Calculated properties

compound	space group	system	measured	theory	remark	result
PtS$_4$Sn	-	free-standing 2D crystal	-	PW91	-	calculated electronic band gap 1.25 eV
AlTc$_2$	I4/mmm	uniaxially strained by -1.5% along [001]	-	optB88-vdW	-	mean atomic volume 14.3 Å^3/atom
Al$_3$InN$_4$	Pm-3m	-3% strain along the [110] axis, no transverse cell relaxation	-	LDA	-	mean distance to the closest neighbouring atom 2.080 Å; shortest center-to-vertex distance in the In coordination polyhedron 2.080 Å; longest In–X distance (X = first-shell neighbor) 2.112 Å
magnesium metagermanate ilmenite	-	at p = 1.5 GPa	MgGeO3 (R-3) at ambient pressure: volume 9.67 Å³/atom (diffraction)	revPBE+D3(BJ)	-	mean atomic volume 9.9 Å^3/atom
β-copper monochloride	-	+1% (0001) biaxial strain	unstrained CuCl (P63mc): volume 21.25 Å³/atom (diffraction)	GFN1-xTB (tight binding)	-	mean atomic volume 21.1 Å^3/atom
common salt	-	at p = 3 GPa	NaCl (Fm-3m) at ambient pressure: volume 22.43 Å³/atom (298 K, diffraction)	PBE	-	mean atomic volume 21.0 Å^3/atom
Bi2RuTiO6	R3	-	-	PBEsol	-	theoretical density 9.288 g cm⁻³; mean distance to the closest neighbouring atom 2.058 Å; unit-cell edge length a 5.715 Å; lattice constant c 12.57 Å; average Ti-site bond length (6 nearest neighbors) 1.970 Å
AuZn$_3$	R-3m	-	-	PET-OMAD-S (machine-learned potential)	without LO-TO splitting	highest Γ-point phonon frequency 197 cm^-1
AsGaInN	R3m	-3% (0001) biaxial strain	-	MACE-MPA-0 (machine-learned potential)	-	E(ε) − E(0) 17.30 meV atom⁻¹; direction-averaged in-plane stress σ$_{ip}$ (positive for tension) -4.758 GPa
InP$_2$Tl	R3m	(11-20)-plane biaxial strain: +2%, cell clamped out of plane	-	PBE	without LO-TO splitting	highest Γ-point phonon frequency 280 cm^-1
Al$_3$Sn	Cmmm	-	-	PET-OMat-S (machine-learned potential)	-	G$_{Hill}$ 22.80 GPa; Hill-averaged Young's modulus 60.60 GPa; ν$_{VRH}$ 0.329; aggregate compressional wave velocity V$_P$ 4.623 km/s; aggregate shear-wave velocity V$_S$ 2.335 km/s; θ$_D$ from elastic constants 288.0 K
alpha-manganous sulfide	-	-	-	r2SCAN	not the ground state	total magnetic moment per atom 2.44 μB/atom
RbPb2O6I	Fm-3m	-	-	PBEsol	-	mean atomic volume 16.1 Å^3/atom
AgIr$_3$	Cmmm	-	-	MACE-MPA-0 (machine-learned potential)	-	mean atomic volume 14.9 Å^3/atom
2H-AlAuO$_2$	P6$_3$/mmc	-1% (0001) biaxial strain	-	HSE06@PBE	-	calculated E$_g$ (direct) 2.394 eV
Ag$_2$CoGe$_2$O$_6$	Fdd2	-	-	PBE+U	-	mean atomic volume 15.0 Å^3/atom
BaO$_6$SrZr$_2$	P4/mmm	[001], [100] shear strain component = +6.75%	-	PBEsol	-	average electron effective mass 0.48 m_e
HgMg$_3$S$_2$Se$_2$	P3m1	-	-	r2SCAN	-	calculated electronic band gap 1.54 eV
HfIn$_2$O$_7$Si	Cm	-	-	SevenNet-l3i5 (machine-learned potential)	-	mean atomic volume 14.0 Å^3/atom
Co$_6$MoW	P-6m2	uniaxially strained by -2% along [11-20]	-	PBE	-	mean density of states in a window of roughly ±0.2 eV centred on E$_F$ 0.736 states/eV per atom; spin polarization near the Fermi level -11.31 %; largest atomic spin magnetic moment 0.388 Bohr magnetons; E(ε) − E(0) 6.096 meV atom⁻¹; σ (uniaxial, tension positive) -8.336 GPa
CsC8	P6/mmm	-	-	PBEsol	-	mean density of states in a window of roughly ±0.2 eV centred on E$_F$ 0.222 states/eV per atom
Al$_3$MoNiPt	Amm2	uniaxially strained by +1.2% along [100]	-	LDA	-	mean density of states in a window of roughly ±0.2 eV centred on E$_F$ 0.633 states/eV per atom
manganese aluminium boride MAB phase	-	-	volume 9.35 Å³/atom (diffraction)	PBE	-	mean atomic volume 9.1 Å^3/atom
Ba$_2$LaO$_6$Ta	R-3	at p = 16 GPa	-	PBE	-	unit-cell edge length a 6.026 Å; lattice constant c 14.18 Å; theoretical density 7.712 g cm⁻³; mean distance to the closest neighbouring atom 2.135 Å; shortest center-to-vertex distance in the O coordination polyhedron 1.977 Å; longest O–X distance (X = first-shell neighbor) 1.977 Å
Pb$_4$SeTe$_3$	C2/m	-	-	r2SCAN	-	theoretical density 8.011 g cm⁻³; mean distance to the closest neighbouring atom 3.177 Å; unit-cell edge length a 15.11 Å; unit-cell parameter b 4.558 Å; lattice constant c 7.886 Å; ∠(a, c) of the conventional cell 99.97 °
rock-salt AgCl	Fm-3m	+3% biaxial strain in the (110) plane, other dimensions held	unstrained AgCl (Fm-3m): smallest direct gap 5.15 eV	TASK	-	calculated E$_g$ (direct) 4.367 eV
KSrVO4	Pnma	-	a = 7.4, b = 5.812, c = 9.961 Å (diffraction, on the paper's own axes)	PBE	-	unit-cell edge length a 7.532 Å; unit-cell parameter b 5.929 Å; lattice constant c 10.09 Å; theoretical density 3.561 g cm⁻³; mean distance to the closest neighbouring atom 1.968 Å; shortest center-to-vertex distance in the Sr coordination polyhedron 2.580 Å
Co$_6$NbTa	P-6m2	+3.6% strain along the [1-100] axis, no transverse cell relaxation	-	SevenNet-0 (machine-learned potential)	-	E(ε) − E(0) 12.68 meV atom⁻¹; σ (uniaxial, tension positive) 8.982 GPa
La$_2$O$_6$PbSn	P4/mmm	-	-	PBEsol	doubtful: the average over energy may be far from the value at the Fermi level itself, and can even change the other way	mean density of states in a window of roughly ±0.2 eV centred on E$_F$ 1.473 states/eV per atom
Cu2FeSSe2	P3m1	-	-	HSE06	-	total magnetic moment per atom 0.29 μB/atom
2H-SiC	P63mc	-2.25% uniaxial strain along [11-20]	unstrained SiC (α, hexagonal, P63mc): hole mass 1 m_e	rev-vdW-DF2	-	m$_h$* (harmonic average over directions) 0.690 m_e; E(ε) − E(0) 8.211 meV atom⁻¹; σ (uniaxial, tension positive) -11.34 GPa
MgCu2	Fd-3m	at 15 GPa	-	PBEsol	-	lowest ω$_{opt}$(Γ) (< 0 if imaginary) 110.0 cm^-1